Ga2TeSe (space group P63mc), +1.6% biaxial strain in the (0001) plane; r2SCAN+D3(BJ); strain perpendicular to the (0001) plane: -0.951 %
WSe2 (tungsten diselenide) (space group P-6m2, no. 187), under 2 GPa pressure; HSEsol; calculated bandgap energy: 1.40 eV [measured: WSe2 (2H, P63/mmc) at ambient pressure: band gap = 1.3 eV (time-resolved ARPES)]
ordered WSe0.25Te1.75 (space group Pm, no. 6), uniaxial strain ε = +0.8% along [100]; LDA; direction-averaged hole mass mh (harmonic mean): 1.238 mₑ
ordered Ga0.8Al0.2As0.6Sb0.4 (space group Imm2, no. 44), -0.75% (100) biaxial strain; HSE06; calculated minimum vertical band gap: 1.022 eV; strain energy: 1.282 meV/atom; average in-plane stress (tensile positive): -1.050 GPa
SrCaO2 (space group P-3m1); MGGAC; average electron effective mass: 0.77 mₑ
Cu4SmLaMg2 (space group P-6m2, no. 187), uniaxial strain ε = +1% along [0001]; PBEsol; mean transverse strain ε_trans: -0.379 %
C2H7N3O2 (space group P-1, no. 2), under 2 GPa pressure; r2SCAN+D3(BJ); unit cell dimension a: 4.124 angstrom; length of lattice vector b: 6.193 angstrom; crystal density: 1.749 g cm⁻³; mean nearest-neighbour (NN) spacing: 1.125 angstrom; shortest N nearest-neighbour distance: 1.027 angstrom; first-shell N bond distance (max.): 1.448 angstrom [measured: C2H7N3O2 (P-1): a = 4.345, b = 6.295, c = 8.543 Å (single crystal, 293 K, single-crystal X-ray diffraction, on the paper's own axes)]
CdBeSiO4 (space group I-4, no. 82); r2SCAN; average electron effective mass: 0.43 mₑ
Al3NiPt2 (space group P4/mmm, no. 123); RPA@r2SCAN; enthalpy of formation: -0.83 eV atom⁻¹
MnMoV6 (space group Cmmm, no. 65); r2SCAN; unit cell dimension a: 5.929 angstrom; length of lattice vector b: 11.96 angstrom; lattice parameter c: 2.964 angstrom; crystal density: 7.213 g cm⁻³; mean nearest-neighbour (NN) spacing: 2.544 angstrom
MnCa5Se6 (space group C2/m, no. 12); r2SCAN; net magnetic moment μ: 0.42 μB per atom
PtSeO4 (space group Cmcm, no. 63), keeping the NiSeO4 lattice; HISS; calculated bandgap energy: 1.03 eV